With rev-vdW-DF2, we obtain for zinc-blende ZnSe (F-43m) a cell volume per atom of 23.5 A^3/atom. In experiments on it, the volume is 22.55 Å³/atom (diffraction).